Simulation summary

AuVOSe [Pmm2] by HSEsol => calculated bandgap energy 0.00 eV
Pb2ZrTiO6 [Pmm2], +1% biaxial strain in the (001) plane, other dimensions held by HSE06 hybrid DFT => calculated bandgap energy 3.43 eV
zinc blende gallium(III) arsenide by GW (G0W0 from PBE) => calculated bandgap energy 0.59 eV; vs experiment: band gap 1.42 eV (zincblende, 297 K, earlier measurement quoted from literature)
Ga2In2AsSb3 [Pm, no. 6], (100)-plane biaxial strain: -2% by GGA-PBEsol => calculated bandgap energy 0.00 eV
Au4C3 [R-3m, no. 166] by r2SCAN meta-GGA => calculated bandgap energy 0.00 eV
NiAs-type SnCu [P6_3/mmc, no. 194], [0001] axis strained uniaxially by +0.5% by GGA-PBEsol => calculated bandgap energy 0.00 eV
MoSeTe, atomically thin sheet by HSE06@PBE => calculated bandgap energy 1.73 eV
GaAlSb2 [P-4m2, no. 115] by DFT-LDA => calculated bandgap energy 0.45 eV